When HgPd₂Sc₃ [P4/mmm] is calculated with HSE06, the formation energy is -0.89 eV per atom.
We ran MACE-MPA-0 (machine-learned potential) on KNaNb2O6 [Cm] (remark: doubtful) and found that its shear modulus (Hill average) is 51.64 GPa, its Young's modulus (Hill average) is 127.7 GPa, its Poisson's ratio (Hill average) is 0.236, its longitudinal speed of sound in a polycrystal is 5.945 km/s, its transverse speed of sound in a polycrystal is 3.495 km/s and its elastic Debye temperature is 484.3 K. In the lab, K0.5Na0.5NbO3 (alloy, Amm2) shows a Young's modulus of 102 GPa (298 K, poled ceramic, constant field). In the lab, KNaNb2O6 (alloy, Amm2) shows a shear modulus of 45.47 GPa (98% dense, resonant ultrasound spectroscopy) and a Debye temperature of 513.1 K (from elastic constants, ultrasonic interferometry at 2.7-10.8 GPa).
When Pd3Au3In2 [Pmmm] (-1.5% uniaxial strain along [001]) is calculated with HSE06, the computed band gap is 0.00 eV.
When Bi₂InSn₂Tl [Cm] is calculated with TM (remark: doubtful), the density of states within about 0.4 eV of the Fermi level is 0.486 states/eV per atom.
We ran PBEsol on As₂GaIn [P3m1] and found that its lowest optical phonon at the zone centre (negative if imaginary) is 42.76 cm⁻¹.
When indium metal [R-3m] is calculated with HISS+SOC, the density of states within about 0.2 eV of the Fermi level is 0.406 states/eV per atom and the mean Fermi velocity is 13.01 10⁵ m/s.
When Ga₆S₂Se₂Te₅ [C2/m] is calculated with r²SCAN+D3(BJ), the mean distance from the Ga site to its first shell of neighbours is 2.761 Å.
When In₂SbSc₂Te₃ [Imm2] is calculated with PET-OMat-S (machine-learned potential), the formation energy is -0.67 eV per atom.